BaPdTe (Fdd2) was studied in HSE06 hybrid DFT, where its mean atomic volume equals 29.4 Å^3/atom.
Y3ScBiTe3 (Amm2) was studied in PET-MAD-S 1.6 (machine-learned potential), where its mean atomic volume equals 28.9 Å^3/atom.
Al1 In1 O3 (Cmc21, orthorhombic) was studied in rev-vdW-DF2, where its mean atomic volume equals 12.4 Å^3/atom.
Within MACE-MPA-0+D3(BJ) (machine-learned potential), selenium dioxide (Pmc21, orthorhombic) is found to have a mean atomic volume of 14.8 Å^3/atom. Measurements on SeO2 (P42/mbc) find a volume of 14.75 Å³/atom (286 K, diffraction).
Within DFT (PBEsol), Pd2AgZn6 (P-62m) is found to have a mean atomic volume of 14.3 Å^3/atom.
Within r2SCAN+rVV10, Ag4 Cu5 (P-1, triclinic) is found to have a mean atomic volume of 13.9 Å^3/atom.
Within WC, ordered Cd0.6Zn0.4Se (Cm, monoclinic) is found to have a mean atomic volume of 26.1 Å^3/atom.
H1 I2 K1 (I4/mcm, tetragonal) was studied in HSE06 hybrid DFT, where its mean atomic volume equals 36.1 Å^3/atom.
Within rev-vdW-DF2, Br1 In1 S2 Sn1 (P21/m, monoclinic) is found to have a mean atomic volume of 28.0 Å^3/atom.
Au1 La2 O1 P2 (C2/m, monoclinic) was studied in r2SCAN+D3(BJ), where its mean atomic volume equals 20.8 Å^3/atom.
Within PET-OMat-S (machine-learned potential), Ru1 Y1 Zn2 (I4/mmm, tetragonal) is found to have a mean atomic volume of 17.2 Å^3/atom.
Within PET-OMAD-S (machine-learned potential), In4 Pd1 Sr1 (P21/m, monoclinic) is found to have a mean atomic volume of 24.0 Å^3/atom.
Within r2SCAN meta-GGA, Ca1 Rb2 Se4 Zn2 (C2/m, monoclinic) is found to have a mean atomic volume of 28.2 Å^3/atom.
Within DFT (PBEsol), CaSc4Pd5 (P4/mmm) is found to have a mean atomic volume of 18.2 Å^3/atom.
Within r2SCAN+D3(BJ), Bi4 Sb2 Se4 Te5 (Cm, monoclinic) is found to have a mean atomic volume of 31.8 Å^3/atom.
Ag1 Au2 Ca3 In3 (P-62m, hexagonal) was studied in DFT (PBEsol), where its mean atomic volume equals 23.0 Å^3/atom.
Within MACE-MPA-0+D3(BJ) (machine-learned potential), O3 Sr1 Tc1 (C2/m, monoclinic) is found to have a mean atomic volume of 15.4 Å^3/atom.
Within DFT (PBEsol), Al1 Se8 V4 (F-43m, cubic) is found to have a mean atomic volume of 19.5 Å^3/atom.
Within r2SCAN meta-GGA, TiV2NiSi2 (R-3m) is found to have a mean atomic volume of 15.5 Å^3/atom.
InGa2Te3 (Cm) was studied in PET-OMat-S+D3(BJ) (machine-learned potential), where its mean atomic volume equals 31.5 Å^3/atom.
Sc4RhPd2Ga (R-3m) was studied in r2SCAN meta-GGA, where its mean atomic volume equals 17.8 Å^3/atom.
Within r2SCAN meta-GGA, K2NiF4-type dicalcium silicate is found to have a mean atomic volume of 10.6 Å^3/atom. When Ca2SiO4 (P21/c) is measured, the volume is 12.37 Å³/atom (diffraction).
Pt1 Ta3 (Pm-3n, cubic) was studied in DFT-LDA, where its mean atomic volume equals 16.5 Å^3/atom.
C1 Hf3 Ni1 (Cmcm, orthorhombic) was studied in r2SCAN meta-GGA, where its mean atomic volume equals 16.0 Å^3/atom.